Computed values

We ran LDA+U on Rb2FeF5 in P4/mmm ([001] axis strained by +3%, remaining dimensions unchanged) and found that its largest local spin magnetic moment μ_spin is 4.292 Bohr magnetons. Experimentally, unstrained Rb2FeF5 (Pnma) has an ordered moment of 3.4 μB (for Fe, extrapolated to low temperature, non-collinear, neutron diffraction). When Pb2CoTeO6 in R-3 ([0001] axis strained uniaxially by +3.6%) is calculated with LDA, the largest local spin magnetic moment μ_spin is 2.486 Bohr magnetons. Experiment gives Pb2CoTeO6 (P21/c) an ordered moment of 2.43 μB (for Co, at 5 K, by neutron diffraction, on a powder). When CrRuP in Pnma (7.5 GPa) is calculated with r²SCAN, the largest local spin magnetic moment μ_spin is 3.147 Bohr magnetons and the median energy of optical transitions is 2.064 eV. When CrPt2In in P4/mmm (-1.2% (001) biaxial strain) is calculated with r²SCAN+SOC, the largest local spin magnetic moment μ_spin is 3.734 Bohr magnetons and the maximum absolute local orbital moment is 0.034 Bohr magnetons. When vanadium oxide dichloride in C2/m (lattice parameters set to NbOCl2 values) is calculated with HSE06, the largest local spin magnetic moment μ_spin is 1.137 Bohr magnetons. When Ba2UMnS6 in Fm-3m ([110] axis strained by +1.5%, remaining dimensions unchanged) is calculated with TASK, the largest local spin magnetic moment μ_spin is 4.216 Bohr magnetons. When Lu2CoCuO6 in R-3 is calculated with PBEsol, the largest local spin magnetic moment μ_spin is 0.729 Bohr magnetons. When Ag2Ni3TaO8 in R-3m is calculated with PBE+U, the largest local spin magnetic moment μ_spin is 1.670 Bohr magnetons. We ran BEEF-vdW on BiVCl6 in R-3 ([0001] axis strained uniaxially by -2%) and found that its largest local spin magnetic moment μ_spin is 1.856 Bohr magnetons, its strain energy Es is 1.354 meV per atom and its uniaxial stress (+ tensile, − compressive) is -0.760 GPa. When PuIn2 in Cmmm (+2.25% (100) biaxial strain) is calculated with HSEsol (remark: not the ground state; doubtful: the result may have an error that comes from the set-up or the analysis), the largest local spin magnetic moment μ_spin is 5.032 Bohr magnetons. We ran SCAN+rVV10 on Fe2Pt3Pd2 in C2/m (uud spin arrangement) and found that its largest local spin magnetic moment μ_spin is 3.391 Bohr magnetons and its energy difference E − E(ferromagnetic start) is 197.3 meV per Fe atom. We ran HSE06 on VSnS2Se2 in C2/m and found that its largest local spin magnetic moment μ_spin is 1.366 Bohr magnetons.